DFT results

Compound & Space group & System & Theory & Remark & Result & measured \\
\hline
Hf$_6$MoCu & Pmmm & on the lattice of Ti6MoCu & r2SCAN & - & mean density of states in a window of roughly ±0.2 eV centred on E$_F$ 0.784 states/eV per atom; Voigt–Reuss–Hill shear modulus 82.16 GPa; Hill-averaged Young's modulus 221.4 GPa; Poisson's ratio (Voigt–Reuss–Hill average) 0.347; aggregate compressional wave velocity V$_P$ 4.705 km/s; transverse acoustic velocity v$_T$ in polycrystalline form 2.275 km/s & - \\
Ag7Pb & Fm-3m & - & r2SCAN & doubtful: the k-mesh, or the interpolation on it, may be too coarse & mean density of states in a window of roughly ±0.2 eV centred on E$_F$ 0.269 states/eV per atom & - \\
Ru$_4$Rh$_3$ & I4/mmm & on the lattice of Ru4Pt3 & PBEsol & - & mean density of states in a window of roughly ±0.2 eV centred on E$_F$ 1.138 states/eV per atom & - \\
Si2Se3 & P-31m & - & LDA & - & mean density of states in a window of roughly ±0.2 eV centred on E$_F$ 0.384 states/eV per atom & - \\
FeAl & Pm$\bar{3}$m & +4.5% shear strain between [001] and [110] & PBEsol & - & mean density of states in a window of roughly ±0.2 eV centred on E$_F$ 1.109 states/eV per atom; average v$_F$ 3.116 10⁵ m/s; spin polarization ratio near the Fermi energy -72.54 %; maximum local spin moment 0.703 Bohr magnetons; strain energy 10.96 meV per atom; stress in shear 6.829 GPa & unstrained FeAl (Pm-3m): ordered moment 0 μB (for Fe) \\
Fe$_3$Sn & P6$_3$/mmc & +1% uniaxial strain along [1-100] & AM05 & - & mean density of states in a window of roughly ±0.2 eV centred on E$_F$ 0.682 states/eV per atom; spin polarization ratio near the Fermi energy -9.15 %; maximum local spin moment 2.224 Bohr magnetons & unstrained Fe3Sn (P63/mmc): ordered moment 2.27 μB (single crystal, for Fe, 2 K, SQUID saturation magnetisation per Fe) \\
Sc$_3$Au$_2$Al$_4$ & C2/m & - & r2SCAN-L & - & mean density of states in a window of roughly ±0.2 eV centred on E$_F$ 0.606 states/eV per atom & - \\
NbWMoSe$_6$ & P3m1 & - & r2SCAN & - & mean density of states in a window of roughly ±0.2 eV centred on E$_F$ 0.305 states/eV per atom & - \\
AlSn & P$\bar{6}$m2 & on the lattice of InSn & PBEsol & - & mean density of states in a window of roughly ±0.2 eV centred on E$_F$ 0.574 states/eV per atom & - \\
Hf$_3$S$_4$SeTe & P3m1 & -0.8% biaxial strain in the (0001) plane & LDA & - & mean density of states in a window of roughly ±0.2 eV centred on E$_F$ 0.203 states/eV per atom & - \\
KCd$_2$Ge$_2$As$_3$ & R$\bar{3}$m & - & vdW-DF-cx & - & mean density of states in a window of roughly ±0.2 eV centred on E$_F$ 0.271 states/eV per atom & - \\
EuMg$_2$Ag$_4$ & I4/mmm & - & HSE06 & - & mean density of states in a window of roughly ±0.2 eV centred on E$_F$ 0.226 states/eV per atom; spin polarization ratio near the Fermi energy 8.41 %; maximum local spin moment 6.717 Bohr magnetons & - \\
Au$_2$Pb$_3$ & P6$_3$/mmc & +1% biaxial strain in the (0001) plane & LAK & - & mean density of states in a window of roughly ±0.2 eV centred on E$_F$ 0.484 states/eV per atom & - \\
Ag3SF2 & Immm & - & LDA & - & mean density of states in a window of roughly ±0.2 eV centred on E$_F$ 0.305 states/eV per atom & - \\
VSi2 & Fm-3m & - & r2SCAN+SOC & - & mean density of states in a window of roughly ±0.2 eV centred on E$_F$ 0.772 states/eV per atom; maximum local spin moment 2.027 Bohr magnetons; maximum absolute local orbital moment 0.023 Bohr magnetons; structural energy difference relative to the P6422 form 680.7 meV per atom & - \\
BaPbTa$_2$S$_6$ & P4/mmm & - & HSE06 & doubtful & mean density of states in a window of roughly ±0.2 eV centred on E$_F$ 0.215 states/eV per atom & - \\